First-principles data

Task: estimate the LDA result for NiAgAl4 (P3m1) (remark: doubtful: it includes the strain energy of another functional's geometry).
Answer: energy of formation -0.17 eV per atom

Q: What does MACE-MPA-0+D3(BJ) (machine-learned potential) give for Pb2Be2S3Se (R3m) (remark: doubtful: it relaxed to a cell whose proportions differ from the given one's by over 8%)?
A: The lowest optical phonon at the zone centre (negative if imaginary) is 13.58 cm⁻¹.

Q: What does r²SCAN give for In2AlN2As (No. 156) (+1% (0001) biaxial strain) (remark: doubtful)?
A: The energy relative to the unstrained cell is 1.991 meV/atom.

Q: What does PBEsol+SOC give for CsTiI3 (No. 194)?
A: The calculated band gap is 0.00 eV.

Q: What does PBEsol+DMFT give for ThCr2Si2-type BaPd2As2 (under 3 GPa)?
A: The calculated band gap is 0.00 eV.
When BaPd2As2 (I4/mmm) at ambient pressure is measured, the band gap is 0 eV (a metal, no gap).

Task: estimate the PET-OMat-S (machine-learned potential) result for Ta3V2CN4 (No. 156).
Answer: bulk modulus 320 GPa

Task: estimate the HSE06 result for NaYbSe2 (No. 194) (remark: 4f levels left out).
Answer: calculated smallest direct gap 3.460 eV

Q: What does LDA give for K2O8IBr (No. 119)?
A: The hole mass (harmonic mean over directions) is 2.218 m_e.

Task: estimate the r²SCAN result for Ni3Ag6In2 (No. 12).
Answer: density 9.993 g/cm³, mean distance to the nearest neighbour 2.747 Å, lattice constant a 8.737 Å, lattice constant b 4.057 Å, lattice constant c 10.31 Å and β of the conventional cell 106.8 °

Task: estimate the r²SCAN result for AlB4N3P2 (No. 160).
Answer: hole mass (harmonic mean over directions) 0.376 m_e and median energy of the optical transitions 7.813 eV

Task: estimate the PET-OMat-S (machine-learned potential) result for RuFe3Ga4 (P4/mmm).
Answer: shear modulus (Hill average) 45.50 GPa, Young's modulus (Hill average) 121.5 GPa, elastic constant C11 130.0 GPa, elastic constant C12 94.51 GPa, elastic constant C13 126.8 GPa and elastic constant C33 254.7 GPa

Task: estimate the WC result for CdHgSTe (No. 156) (+1.5% (11-20) biaxial strain).
Answer: calculated band gap 0.00 eV

Q: What does BLYP give for RuCu5 (No. 123)?
A: The density of states within about 0.2 eV of the Fermi level is 0.606 states/eV per atom.

Task: estimate the PBEsol result for Ba4Cu4TeSSe4 (P-1).
Answer: calculated smallest direct gap 0.839 eV

Task: estimate the PBEsol result for Na2HCl (P4/mmm).
Answer: calculated band gap 3.23 eV

Task: estimate the PBEsol result for TiMnFe4 (No. 216) (+2.25% shear deformation between [001] and [110]).
Answer: mean distance to the nearest neighbour 2.441 Å, shortest distance from Mn to its first shell of neighbours 2.707 Å and longest distance from Mn to its first shell of neighbours 2.884 Å

Q: What does PET-OMat-S (machine-learned potential) give for LuAu2 (No. 191) (uniaxially strained by +1.2% along [0001])?
A: The lowest optical phonon at the zone centre (negative if imaginary) is 44.29 cm⁻¹.

Q: What does PBEsol give for In2Ga3As2P3 (No. 44)?
A: The energy of formation is -0.27 eV per atom.

Q: What does r2SCAN+rVV10 give for H4SnNCl3 (No. 146)?
A: The shear modulus (Hill average) is 3.41 GPa, the Young's modulus (Hill average) is 9.47 GPa, the elastic constant C11 is 21.18 GPa, the elastic constant C12 is 17.70 GPa and the elastic constant C13 is 10.88 GPa.

Task: estimate the LDA result for BaMgAgGa (No. 160) (uniaxially strained by +1.2% along [0001]).
Answer: density of states within about 0.2 eV of the Fermi level 0.640 states/eV per atom and mean Fermi velocity 3.670 10⁵ m/s

Task: estimate the PET-MAD-S 1.6 (machine-learned potential) result for RbCaSbI6 (No. 149).
Answer: volume 49.5 Å³ per atom

Task: estimate the LDA result for BaSn2Te3 (No. 164) (ordered, space group P3m1, 33% unlike pairs) (remark: doubtful: it includes the strain energy of another functional's geometry).
Answer: energy of formation -0.77 eV per atom

Task: estimate the HSE06 result for TiNbPd8 (No. 83) (under 2 GPa).
Answer: density of states within about 0.2 eV of the Fermi level 0.617 states/eV per atom

Task: estimate the r2SCAN0 result for B20 RuGe (No. 198) (uniaxially strained by +1.5% along [001]) (remark: doubtful).
Answer: onset of strong absorption (10 per μm) 1.361 eV, reflectance at 589 nm 46.58 %, refractive index at 589 nm 4.866, extinction coefficient at 589 nm 1.423, refractive index at 193 nm 2.736 and extinction coefficient at 193 nm 2.204